Simulation summary

Formula & Space group & System & Method & Remark & Result & measured \\
\hline
Ge2SSe & P4/mmm & at 2 GPa & LDA & - & volume 19.4 Å^3/atom & - \\
LaNdTe₆ & - & 2D slab & LDA & doubtful & electronic density of states near the Fermi level (within about 0.2 eV) 0.488 states/eV per atom; spin polarisation in the vicinity of the Fermi level 21.76 % & - \\
InO₃Sc & Cm & - & r2SCAN+D3(BJ) & doubtful: it includes the strain energy of another functional's geometry & ΔEf -2.80 eV per atom & - \\
Fe₂Ni₄PdPt & Pmmm & under biaxial strain of +2% in the (001) plane & PBEsol & - & unit-cell parameter a 3.683 Å; cell parameter along the b axis 3.700 Å; c lattice constant 7.082 Å; theoretical density 11.15 g/cm³; mean NN distance 2.553 Å; minimum first-shell distance around Fe 2.550 Å & - \\
Mg₂PdZn & P4/mmm & - & revTPSS & doubtful & ⟨vF⟩ 9.656 10⁵ m/s & - \\
C₂SiTa & Pm & - & rev-vdW-DF2 & - & electronic density of states near the Fermi level (within about 0.4 eV) 0.341 states/eV per atom & - \\
CsCl-type rhodium aluminide & - & - & PBEsol & - & volume 13.1 Å^3/atom & - \\
GeSe2 & P-3m1 & - & LDA & - & electronic density of states near the Fermi level (within about 0.2 eV) 0.334 states/eV per atom; ⟨vF⟩ 3.465 10⁵ m/s & - \\
zinc-blende ZnSe & F-43m & +2.4% biaxial strain in the (001) plane & PBEsol & - & average electron effective mass 0.09 m_e & unstrained ZnSe (F-43m): electron mass 0.13 m_e \\
AsGaInN & R3m & under biaxial strain of +1% in the (112̄0) plane & PBEsol & doubtful & E_strain 1.046 meV per atom & - \\
O₄SiW & Pnna & - & PBEsol & - & volume 12.9 Å^3/atom & - \\
CdPbTe₂ & P3m1 & - & LDA & - & ΔEf -0.15 eV per atom & - \\